{"formula": "NiCuAl3", "case": "(11-20)-oriented film, about 8 Å thick, with Mg for the outermost Al", "xc": "HSE06 hybrid DFT", "calculated electronic band gap [eV]": 0.00}
{"formula": "AgIn12Bi6", "sg": "#148", "case": "(10-11) surface plane, 16.2 Å film", "xc": "HSE06 hybrid DFT", "calculated electronic band gap [eV]": 0.00}
{"formula": "K2ICl", "sg": "#123", "xc": "PBE0", "calculated electronic band gap [eV]": 6.08}
{"formula": "AgCd2GaS4", "sg": "#121", "case": "(100) surface plane, 14.4 Å film", "xc": "HSE06 hybrid DFT", "calculated electronic band gap [eV]": 2.07, "measured": "bulk AgCd2GaS4 (orthorhombic, Pmn21): optical gap 2.15 eV (300 K)"}
{"formula": "CaPt3Si", "sg": "#107", "xc": "r²SCAN+SOC", "calculated electronic band gap [eV]": 0.00}
{"formula": "Co2Pt2NiAl", "sg": "P4mm", "xc": "DFT (PBEsol)", "calculated electronic band gap [eV]": 0.00}
{"formula": "Pb2SeTe", "sg": "#59", "case": "(100) surface plane, 8.8 Å film", "xc": "HSE06 hybrid DFT", "calculated electronic band gap [eV]": 1.30, "measured": "bulk PbSe0.5Te0.5 (alloy, Fm-3m): band gap 0.3 eV (300 K, optical gap)"}
{"formula": "Zr6C3N2", "sg": "#12", "xc": "HSE06 hybrid DFT", "calculated electronic band gap [eV]": 0.00}
{"formula": "LaAuSTe", "sg": "#166", "xc": "HSE12s", "remark": "doubtful", "calculated electronic band gap [eV]": 0.27}
{"formula": "Sc5RhGa4", "sg": "#123", "case": "(101) surface plane, 12.9 Å film", "xc": "GAM", "calculated electronic band gap [eV]": 0.00}
{"formula": "Ru4Ta3NbC6", "sg": "#1", "xc": "HSE06 hybrid DFT", "calculated electronic band gap [eV]": 0.00}
{"formula": "ScIn4N5", "case": "(100)-oriented film, about 7 Å thick ({310} on the underlying cubic axes)", "xc": "HSE06 hybrid DFT", "calculated electronic band gap [eV]": 0.63}
{"formula": "W4MoS6Te4", "sg": "#8", "case": "two-dimensional crystal, 1 layer", "xc": "HSE06+D3(BJ)", "calculated electronic band gap [eV]": 1.84}
{"formula": "BaZn", "sg": "#194", "case": "(11-20) surface plane, 11.5 Å film", "xc": "r²SCAN+SOC", "calculated electronic band gap [eV]": 0.00}
{"formula": "Ti3NbNiCu3", "sg": "#25", "xc": "DFT (PBEsol)", "calculated electronic band gap [eV]": 0.00}
{"formula": "SrCO3", "sg": "#11", "xc": "DFT-LDA", "calculated electronic band gap [eV]": 4.39}
{"formula": "VAu8", "sg": "#139", "case": "(001) surface plane, 6.0 Å film", "xc": "HSE12s", "remark": "not the ground state", "calculated electronic band gap [eV]": 0.00}
{"formula": "hexagonal perovskite CsVCl3", "case": "(11-20) surface plane, 14.4 Å film", "xc": "HSE06 hybrid DFT", "remark": "not the ground state", "calculated electronic band gap [eV]": 2.82}
{"formula": "Cu8Sb", "case": "(110)-oriented film, about 11 Å thick, with Au for the outermost Cu", "xc": "DFT-LDA", "calculated electronic band gap [eV]": 0.00}
{"formula": "SnTe5", "sg": "#10", "case": "(100) surface plane, 11.0 Å film", "xc": "HSE06 hybrid DFT", "calculated electronic band gap [eV]": 0.00}
{"formula": "YAlC", "sg": "#63", "case": "(110) surface plane, 9.7 Å film", "xc": "HSE06 hybrid DFT", "calculated electronic band gap [eV]": 0.00}
{"formula": "Cs3PSe2S", "sg": "#8", "xc": "r2SCAN meta-GGA", "calculated electronic band gap [eV]": 2.40}
{"formula": "ZrNb3N4", "sg": "#187", "xc": "HSE06 hybrid DFT", "calculated electronic band gap [eV]": 0.00}
{"formula": "SrCa2Au3", "sg": "#123", "case": "(110) surface plane, 10.3 Å film", "xc": "HSE06 hybrid DFT", "calculated electronic band gap [eV]": 0.00}
{"formula": "FeSi-type PdGa", "xc": "HSEsol", "calculated electronic band gap [eV]": 0.00}
{"formula": "Zr4CoGa", "sg": "#124", "case": "(110) surface plane, 9.2 Å film", "xc": "HSE12s", "calculated electronic band gap [eV]": 0.00}
{"formula": "BeCdGe2As4", "sg": "I-4", "xc": "HSE06 hybrid DFT", "calculated electronic band gap [eV]": 1.05}
{"formula": "NaNiO6I", "sg": "#149", "case": "(11-20) surface plane, 9.9 Å film", "xc": "HSE06 hybrid DFT", "calculated electronic band gap [eV]": 2.64}
{"formula": "AsSb3P2", "sg": "#8", "xc": "r²SCAN+D4", "calculated electronic band gap [eV]": 0.29}
{"formula": "RbKZn2P2", "sg": "#164", "case": "(11-20) surface plane, 10.1 Å film", "xc": "HSE06 hybrid DFT", "calculated electronic band gap [eV]": 1.90}
{"formula": "Ni2GaS3", "sg": "Cc", "xc": "HSE06 hybrid DFT", "calculated electronic band gap [eV]": 0.00}
{"formula": "BiNbO4", "sg": "C2/c", "xc": "DFT-LDA", "calculated electronic band gap [eV]": 2.51, "measured": "BiNbO4 (phase not stated): band gap 2.6 eV"}